Simulation summary

As measured, YTaO4 (P2/c) has an optical gap of 5.1 eV (at an unstated temperature, from absorption and luminescence, on a powder). At the HSE06@PBE level, a neutral O vacancy (4-fold site) in M'-YTaO4 in P2/c (24-atom supercell) shows a calculated widest gap near the Fermi level of 3.117 eV and a calculated gap between filled and empty levels of 2.133 eV.